Calculated properties

zirconium arsenide Zr2As (space group #139) by HSE06 -> atomic volume 20 Å³ per atom
MgTiPt2 (space group P4/mmm) by PET-OMat-S (machine-learned potential) -> atomic volume 16 Å³ per atom
FeCo5Te6 (space group R-3) by r2SCAN -> atomic volume 17 Å³ per atom
lanthanum aluminum carbide La3AlC (space group #221) by MACE-MPA-0 (machine-learned potential) -> atomic volume 27 Å³ per atom
palladium telluride PdTe5 (space group #2) by r2SCAN -> atomic volume 29 Å³ per atom
Pb3SnTe4 (space group C2/m) by PBEsol -> atomic volume 33 Å³ per atom
Ta4NbW intermetallic (space group #12), (010) plane strained biaxially by -1.6% by r2SCAN -> atomic volume 17 Å³ per atom
two-layer pseudowollastonite (CaSiO3) (space group #15), (001) plane strained biaxially by +2% by MACE-MPA-0 (machine-learned potential) -> atomic volume 14 Å³ per atom [lab value: unstrained CaSiO3 (C2/c): volume = 13.27 Å³/atom (diffraction)]
Ge5Sn (space group #44) by GFN1-xTB (tight binding) -> atomic volume 25 Å³ per atom
yttrium rhodium nickel boride YRh2NiB (space group #123) by r2SCAN -> atomic volume 14 Å³ per atom
yttrium molybdenum oxide YMoO3 (space group #62), uniaxial [001] strain of +1.2% by CHGNet 0.3.0 (machine-learned potential) (remark: not the ground state) -> atomic volume 13 Å³ per atom
tantalum molybdenum nitride Ta2Mo3N5 (space group #187) by r2SCAN -> atomic volume 10 Å³ per atom
Ba2MgIn3 intermetallic (space group #8) by r2SCAN -> atomic volume 33 Å³ per atom
Hf2S (space group P63/mmc) by HSEsol -> atomic volume 19 Å³ per atom
potassium gallium oxide KGaO2 (space group #122) by PBEsol -> atomic volume 15 Å³ per atom [lab value: KGaO2 (Pbca): volume = 15.07 Å³/atom (diffraction)]
TaMo6 intermetallic (space group #166), (0001) plane strained biaxially by -2% by MACE-MPA-0 (machine-learned potential) -> atomic volume 16 Å³ per atom
L21 NbFe2Al, (110) plane strained biaxially by -1% by LDA -> atomic volume 12 Å³ per atom
MgAgSe2O6 (space group #12), uniaxial [100] strain of +2.4% by r2SCAN-L -> atomic volume 15 Å³ per atom
L12 MnNi3, uniaxial [001] strain of +2% by HSE06 -> atomic volume 12 Å³ per atom [lab value: unstrained MnNi3 (Pm-3m): volume = 11.60 Å³/atom (diffraction)]
Mg3CdZr4Zn4 intermetallic (space group #107) by SOGGA11 -> atomic volume 21 Å³ per atom
LaGaCO (space group #166) by r2SCAN -> atomic volume 16 Å³ per atom
Pd2Zn3 intermetallic (space group #166) by HISS -> atomic volume 14 Å³ per atom
InGa2BP4 (space group #6) by MACE-MPA-0 (machine-learned potential) -> atomic volume 20 Å³ per atom
scandium gallium phosphide Sc2GaP (space group #63), (001) plane strained biaxially by -0.5% by r2SCAN -> atomic volume 19 Å³ per atom
AgZnPO4 (space group I-4) by revM06 -> atomic volume 14 Å³ per atom [lab value: AgZnPO4 (P21/c): volume = 14.08 Å³/atom (296 K, diffraction)]
iron aluminum silicide Fe3AlSi2 (space group #123) by PET-OMat-S (machine-learned potential) -> atomic volume 11 Å³ per atom
Cs2KRbCa4Sb4 (space group #107) by PBEsol -> atomic volume 41 Å³ per atom
CuHg2InTe4 (space group Cm) by vdW-DF -> atomic volume 36 Å³ per atom
TaW (space group P21/m) by PBEsol -> atomic volume 17 Å³ per atom
CaTiCu2 intermetallic (space group #123) by LDA -> atomic volume 16 Å³ per atom
yttrium scandium indium nitride YSc2InN4 (space group #65), (001) plane strained biaxially by -0.5% by revTPSS -> atomic volume 13 Å³ per atom
AgSc2AsSe2 (space group I-4m2) by revTPSS -> atomic volume 28 Å³ per atom